Task: estimate the PBEsol+D3(BJ) result for an isolated sheet of Sn₃GeSSe₇ (#8) (2-layer stack).
Answer: calculated smallest direct gap 0.563 eV

Task: estimate the HSE06+D3(BJ) result for a neutral Cu vacancy (9-fold site) in Cu2HfSe3 (P21/m) (24-atom cell, from the pure elements) (remark: doubtful: it includes the strain energy of another functional's geometry).
Answer: formation energy 0.7 eV

Task: estimate the DFT-PBEsol result for HfZrAuAg (#99).
Answer: formation energy -0.4 eV/atom

Task: estimate the PET-OMAD-S (machine-learned potential) result for a neutral H interstitial in Pd₂AuIn (#123) (32-atom host supercell, chemical potentials taken from the elemental phases).
Answer: formation energy 0.1 eV

Q: What does PET-OMat-S (machine-learned potential) give for Ba₂In₆Sn (#164)?
A: The elastic constant C44 is 14.29 GPa, the Poisson's ratio (Hill average) is 0.320, the longitudinal speed of sound in a polycrystal is 2.792 km/s, the transverse speed of sound in a polycrystal is 1.435 km/s and the elastic Debye temperature is 151.6 K.

Q: What does DFT (r2SCAN) give for NaIn₂I₃ (#71)?
A: The hole mass (harmonic mean over directions) is 0.462 m_e.

Q: What does r2SCAN+D3(BJ) give for Sb replacing Bi (3-fold site) in BiAt (#12) (site fraction 1/12)?
A: The lattice constant a is 15.18 Å, the lattice constant b is 4.406 Å, the lattice constant c is 10.79 Å, the mean distance from the doped site to its 3 nearest neighbours is 2.967 Å and the change in volume per atom is -0.404 %.

Q: What does optB88-vdW give for spinel MgV2O4 (Fd-3m) (remark: not the ground state)?
A: The density of states within about 0.4 eV of the Fermi level is 0.607 states/eV per atom, the spin polarisation near the Fermi level is 85.13 % and the largest spin moment on one atom is 1.802 μB.
Experiment gives it an ordered moment of 0.47 μB (for V, the component along c, at a low temperature, by neutron diffraction, on a single crystal).

Task: estimate the HSE12s result for Cd5SSe3Te (R3m).
Answer: electron effective mass 0.12 m_e

Q: What does hybrid DFT (HSE06) give for the (100) surface of ZrSi2 (Cmcm) (5.5 Å film) (remark: doubtful: it includes the strain energy of another functional's geometry)?
A: The surface energy is 2.2 J/m2.

Task: estimate the hybrid DFT (HSE06) result for Pb replacing Sn in ZnSnAsSb (#9) (site fraction 1/8).
Answer: calculated widest gap near the Fermi level 0.299 eV and calculated gap between filled and empty levels 0.299 eV

Q: What does AM05 give for Pb substituting for Mg in MgSc2Ni (P4/mmm) (1 in 8)?
A: The density of states within about 0.4 eV of the Fermi level is 0.809 states/eV per atom.